DFT results

crystal, space group, system, functional, remark, result, measured
Zr2CN, P4/mmm, -3% uniaxial strain along [001], GGA-PBE, -, N(E) within ~0.2 eV of E_F 0.245 states/eV per atom; mean carrier speed at the Fermi energy 8.146 10⁵ m/s; energy relative to the unstrained structure 18.18 meV atom⁻¹; uniaxial stress σ (positive in tension) -16.34 GPa, -
rock salt niobium monocarbide, Fm-3m, under an applied pressure of 3 GPa, BLYP, -, N(E) within ~0.2 eV of E_F 0.393 states/eV per atom; mean carrier speed at the Fermi energy 7.609 10⁵ m/s; directionally averaged bare plasma frequency 7.197 eV; direction-averaged ρλ 7.323 10⁻¹⁶ Ω m², -
ZrMoN2, P-6m2, -, GGA-PBEsol, -, N(E) within ~0.2 eV of E_F 0.262 states/eV per atom; mean carrier speed at the Fermi energy 2.371 10⁵ m/s, -
mercury antimonide Hg3Sb2, Pn-3m, fixed Cd3Sb2 cell, GGA-PBEsol, doubtful, N(E) within ~0.2 eV of E_F 0.430 states/eV per atom, -
HfSnS2Te2, -, "sheet, +3% uniaxial strain in its plane, at right angles to a shortest lattice vector", RPBE, -, N(E) within ~0.2 eV of E_F 0.256 states/eV per atom, -
tin rhenium selenide SnReSe4, P-6m2, (0001) in-plane biaxial strain of +1.6%, GGA-PBE, -, N(E) within ~0.2 eV of E_F 0.485 states/eV per atom, -
CdGePSb, R3m, -, r²SCAN, -, N(E) within ~0.2 eV of E_F 0.466 states/eV per atom; mean carrier speed at the Fermi energy 3.883 10⁵ m/s, -
intermetallic Ag2Cu2Al, Immm, "biaxially strained by +2.4% in the (100) plane, cell otherwise fixed", DFT-LDA, -, N(E) within ~0.2 eV of E_F 0.279 states/eV per atom, -
Pt2SbAs, P-6m2, +1% biaxial strain in the (0001) plane, r²SCAN, "doubtful: the average over energy may be far from the value at the Fermi level itself, and can even change the other way", N(E) within ~0.2 eV of E_F 0.435 states/eV per atom, -
tetragonal CrB, I41/amd, -, WC, -, N(E) within ~0.2 eV of E_F 0.519 states/eV per atom, -
hafnium scandium nitride HfSc3N4, Pm-3m, -, GGA-PBE, -, N(E) within ~0.2 eV of E_F 0.149 states/eV per atom, -
rock salt hafnium monocarbide, Fm-3m, -, AM05, -, N(E) within ~0.2 eV of E_F 0.144 states/eV per atom; shear modulus (VRH average) 194.8 GPa; modulus of elasticity (Hill average) 466.1 GPa; elastic stiffness c11 558.9 GPa; elastic stiffness c12 104.6 GPa; elastic stiffness c44 175.7 GPa, "shear modulus 193 GPa (B1 NaCl), Young's modulus 430 GPa, C11 500 GPa, C12 114 GPa (B1 NaCl, 298 K), C44 180 GPa"
LaIn3, Pm-3m, -, RPBE, -, N(E) within ~0.2 eV of E_F 0.528 states/eV per atom, -
PbSiPAs, R3m, under an applied pressure of 8 GPa, r2SCAN+rVV10, doubtful, N(E) within ~0.2 eV of E_F 0.265 states/eV per atom, -
cubic antiperovskite Ca3AuN, -, -, PBEsol+D3(BJ), -, N(E) within ~0.2 eV of E_F 0.497 states/eV per atom, -
Co, Fm-3m, -, GGA-PBE, -, N(E) within ~0.2 eV of E_F 1.143 states/eV per atom; mean carrier speed at the Fermi energy 3.842 10⁵ m/s; spin polarization near E_F -73.20 %; shear modulus (VRH average) 104.7 GPa; modulus of elasticity (Hill average) 270.2 GPa; elastic stiffness c11 298.8 GPa, "Young's modulus 199.7 GPa (β (fcc), 298 K), C11 225 GPa (298 K); Co (hcp, P63/mmc): shear modulus 76.4 GPa"
tantalum molybdenum selenide TaMoSe4, P-6m2, -, r2SCAN+rVV10, -, N(E) within ~0.2 eV of E_F 0.413 states/eV per atom, -
AgCrTe2, R3m, -, GGA-PBEsol, -, N(E) within ~0.2 eV of E_F 0.192 states/eV per atom; mean carrier speed at the Fermi energy 2.882 10⁵ m/s; spin polarization near E_F 74.73 %; largest local spin magnetic moment μ_spin 3.028 μ_B, -
NbWSe2Te2, P3m1, (0001) in-plane biaxial strain of +3%, DFT-LDA, -, N(E) within ~0.2 eV of E_F 0.576 states/eV per atom, -
tungsten tantalum silicide WTaSi2, Pmc2_1, -, GGA-PBEsol, -, N(E) within ~0.2 eV of E_F 0.617 states/eV per atom, -
bismuth cobalt nickel oxide Bi2CoNiO6, P4mm, -, GGA-PBE, -, N(E) within ~0.2 eV of E_F 0.465 states/eV per atom; spin polarization near E_F -48.13 %; largest local spin magnetic moment μ_spin 0.838 μ_B, -
Au4NCl, I-4m2, at 16 GPa, r²SCAN, -, N(E) within ~0.2 eV of E_F 0.163 states/eV per atom, -
GeScInSe4, I-4m2, (001) in-plane biaxial strain of +2%, revPBE, -, N(E) within ~0.2 eV of E_F 0.283 states/eV per atom; energy relative to the unstrained structure 6.897 meV atom⁻¹; mean in-plane stress (negative in compression) 2.041 GPa, -
MnFeGaAs, P21, +1.5% biaxial strain in the (010) plane, r²SCAN, -, N(E) within ~0.2 eV of E_F 0.525 states/eV per atom; spin polarization near E_F -14.12 %; largest local spin magnetic moment μ_spin 2.618 μ_B, -
zirconium ditelluride, -, two-dimensional structure, GGA-PBEsol, -, N(E) within ~0.2 eV of E_F 0.339 states/eV per atom, -
hafnium platinum silicide HfPtSi2, Pmn2_1, (001) in-plane biaxial strain of -3.6%, GGA-PBE, -, N(E) within ~0.2 eV of E_F 0.333 states/eV per atom; mean in-plane stress (negative in compression) -8.312 GPa, -
Ti3HfCN3, R3m, (0001) in-plane biaxial strain of +2%, optB88-vdW, -, N(E) within ~0.2 eV of E_F 0.368 states/eV per atom; energy relative to the unstrained structure 13.62 meV atom⁻¹; mean in-plane stress (negative in compression) 10.45 GPa, -
manganese cobalt nitride Mn2Co2N, Cmmm, "+4.5% shear, axes [010] and [100]", GGA-PBE, -, N(E) within ~0.2 eV of E_F 0.705 states/eV per atom; spin polarization near E_F 37.01 %; largest local spin magnetic moment μ_spin 2.393 μ_B, -
intermetallic SmPd2Ga2, I4/mmm, uniaxial strain ε = -2.4% along [100], GGA-PBE, -, N(E) within ~0.2 eV of E_F 1.958 states/eV per atom; spin polarization near E_F 69.98 %; largest local spin magnetic moment μ_spin 5.452 μ_B; energy relative to the unstrained structure 0.934 meV atom⁻¹; uniaxial stress σ (positive in tension) -0.613 GPa, -
molybdenum antimonide MoSb, P-6m2, -, GGA-PBE, -, N(E) within ~0.2 eV of E_F 0.503 states/eV per atom; mean carrier speed at the Fermi energy 5.028 10⁵ m/s, -
chromium orthovanadate, Cmmm, -, GGA-PBEsol, -, N(E) within ~0.2 eV of E_F 0.350 states/eV per atom; spin polarization near E_F 92.17 %; largest local spin magnetic moment μ_spin 2.247 μ_B, "CrVO4 (Cmcm): ordered moment 2.1 μB (for Cr, 4.2 K)"
Ga4N3As, Pmm2, -, r²SCAN, -, N(E) within ~0.2 eV of E_F 0.077 states/eV per atom, -